K6Tl2Sb3 (C2/c): theory against experiment

Volume. In the lab it is 36.89 Å³/atom (diffraction). Calculations give 36.47 Å³/atom with r²SCAN+rVV10.